At the PBE+U level, ErGdIr2Ge4 [Immm] shows a ΔHf of -0.8 eV/atom.
According to r2SCAN, ScSbGe2Te2 [P4mm] (remark: doubtful: it includes the strain energy of another functional's geometry) has a ΔHf of -0.3 eV/atom.
At the LAK level, Hf6CN3 [Pm] (remark: doubtful: it includes the strain energy of another functional's geometry) shows a ΔHf of -1.4 eV/atom.
According to LDA, ZnFe2Se4 [Fd-3m] (remark: doubtful: it includes the strain energy of another functional's geometry) has a ΔHf of -0.2 eV/atom.
At the revPBE level, cubic GeTe shows a ΔHf of -0.1 eV/atom. As measured, GeTe (R3m) has a formation enthalpy of -49.6 kJ/mol (at 298 K).
According to MACE-MPA-0 (machine-learned potential), Sn2SO3 [R-3m] has a ΔHf of -1.3 eV/atom.
At the PET-OMAD-S (machine-learned potential) level, Al6P5As [C222] shows a ΔHf of -0.5 eV/atom.
At the r2SCAN level, ordered Hf0.75Zr0.25O2 [Amm2] (remark: doubtful: it includes the strain energy of another functional's geometry) shows a ΔHf of -3.7 eV/atom.
At the r2SCAN+SOC level, Au2CuSn3 [P-3m1] (remark: doubtful: it includes the strain energy of another functional's geometry) shows a ΔHf of -0.1 eV/atom.
At the PBE+D3(BJ) level, NbMo2VS8 [P-6m2] shows a ΔHf of -1.0 eV/atom.
According to r2SCAN+D3(BJ), ordered InSe0.5S0.5 [R3m] (remark: doubtful: it includes the strain energy of another functional's geometry) has a ΔHf of -0.7 eV/atom.
At the WC level, berlinite-type GaPO4 (remark: doubtful: it includes the strain energy of another functional's geometry) shows a ΔHf of -2.1 eV/atom. In experiments on it, the formation enthalpy is -1413 kJ/mol (trigonal).
According to RPBE, Ba2SrTi3O9 [Amm2] (remark: doubtful: it includes the strain energy of another functional's geometry) has a ΔHf of -2.9 eV/atom.
According to r2SCAN, ordered AgTa0.5Nb0.5O3 [R3] has a ΔHf of -2.1 eV/atom.
At the SevenNet-0 (machine-learned potential) level, ordered PbZr0.5Hf0.5O3 [R3m] shows a ΔHf of -2.5 eV/atom.
According to SevenNet-l3i5 (machine-learned potential), Sr2SbCl [P4/mmm] has a ΔHf of -1.6 eV/atom.